| Crystal | Symmetry | Case | measured | Method | Result |
|---|---|---|---|---|---|
| PbSnSe<sub>2</sub> | - | 2D slab, 2L, θ = 180°, Pb aligned over a subsurface Se atom | - | HSE06 hybrid DFT | calculated bandgap 0.00 eV |
| GdErB<sub>3</sub>C<sub>2</sub> | Pmmm | periodic 2/2 multilayer | - | SevenNet-0 (machine-learned potential) | average volume per atom 12.1 Å^3/atom |
| Ti<sub>2</sub>W<sub>4</sub>MnCo | P2<sub>1</sub>/m | periodic 2/2 multilayer | - | r2SCAN meta-GGA | calculated bandgap 0.00 eV |
| ordered Zr<sub>0.5</sub>Ti<sub>0.5</sub>O<sub>2</sub> | Pmma | periodic 2/2 multilayer | Zr0.5Ti0.5O2 (alloy, Pbcn): band gap 3.65 eV (diffuse reflectance at room temperature) | GLLB-SC | calculated bandgap 4.25 eV |
| ordered BiSeI<sub>0.5</sub>Cl<sub>0.5</sub> | P3m1 | periodic 1/1 multilayer | - | HSE06+D3(BJ) | calculated bandgap 1.59 eV |
| AgPO2 | Pm | - | - | DFT-LDA | E<sub>form</sub> -1.33 eV atom⁻¹ |
| MgHf2In | P4/mmm | - | - | r2SCAN meta-GGA | volumetric mass density 9.704 g/cm³; average nearest-neighbor distance 3.081 Å; lattice constant a 4.358 Å; c-axis length 4.471 Å; mean bond length at the Hf site for 12-fold coordination 3.108 Å |
| TaWAs<sub>2</sub> | P2<sub>1</sub>/c | periodic 2/2 multilayer | - | MS-PBEl | E<sub>form</sub> -0.24 eV atom⁻¹ |